Formula	Space group	System	Method	Remark	Result	measured
Ca2AlTaO6	P4/mmm, tetragonal	-	HSE06@PBE	-	computed energy gap 3.60 eV	-
palladium	Fm-3m, cubic	-	GGA-PBE	-	volume per atom 15.3 Å³/atom	volume = 14.75 Å³/atom (diffraction)
Li2WCo3O8	Cc	-	PBE+U	-	volume per atom 10.6 Å³/atom	-
GaAlO3	Cm	+1% biaxial strain in the (100) plane	PET-OMat-S (machine-learned potential)	-	strain energy 1.652 meV per atom; average in-plane normal stress (+ tensile, − compressive) 2.550 GPa	-
Pb3SnSeTe3	P4/mmm	-	GGA-PBEsol	-	a-axis length 4.458 angstrom; lattice parameter c 12.63 angstrom; mass density 7.951 g/cm³; ⟨dNN⟩ 3.100 angstrom; shortest Te–X distance (X in the first shell) 3.116 angstrom; longest center-to-vertex distance in the Te coordination polyhedron 3.266 angstrom	-
GeSi2N4	Pm, monoclinic	-1.5% uniaxial strain along [010]	PET-OMAD-S (machine-learned potential)	-	strain energy 3.319 meV per atom; tension-positive uniaxial stress -6.474 GPa	-
Fe2CoNi	Pmmm, orthorhombic	-2% biaxial strain in the (001) plane	PET-OMat-S (machine-learned potential)	-	strain energy 12.39 meV per atom; average in-plane normal stress (+ tensile, − compressive) -10.30 GPa	-
Nb2O5	P21/m	+1.2% uniaxial strain along [100]	PBE+D3(BJ)	-	volume per atom 12.9 Å³/atom	unstrained Nb2O5 (C2/c): volume = 11.91 Å³/atom (diffraction)
GaAl2P3	I-4m2	-	GGA-PBEsol	-	a-axis length 3.863 angstrom; lattice parameter c 16.37 angstrom; mass density 2.945 g/cm³; ⟨dNN⟩ 2.364 angstrom	-
AgInAu2Sn	P3m1, trigonal	+2.4% biaxial strain in the (10-10) plane	TPSS	-	average DOS within approximately ±0.2 eV of the Fermi level 0.361 states/eV per atom	-
MnCoSn2	Fm-3m, cubic	-0.8% biaxial strain in the (111) plane	LAK	not the ground state	magnetic moment per atom 1.16 μB/atom	-
Ba2Si	Fm-3m	-	r²SCAN	-	Poisson's ratio (Hill) 0.277; longitudinal sound velocity vl (polycrystalline) 3.144 km/s; polycrystalline transverse sound velocity 1.746 km/s; ΘD (elastic) 165.2 K	-
MnFe2Pd3Ni6	Pmm2, orthorhombic	+2.4% biaxial strain in the (001) plane, other dimensions held	optB88-vdW	-	magnetic moment per atom 1.19 μB/atom	-
hafnium germanate	Cmmm, orthorhombic	-	SevenNet-0 (machine-learned potential)	without LO-TO splitting	highest Γ-point phonon frequency 767 cm⁻¹	-
Li2PbIn	Pmmm, orthorhombic	P4/mmm order with 33% unlike pairs	GGA-PBE	-	computed energy gap 0.00 eV	-
BiMnS3	C2/m	+2.25% biaxial strain in the (010) plane, other dimensions held	rev-vdW-DF2	-	highest spin magnetic moment among all atomic sites 2.635 μB; strain energy 4.574 meV per atom; average in-plane normal stress (+ tensile, − compressive) 1.576 GPa	-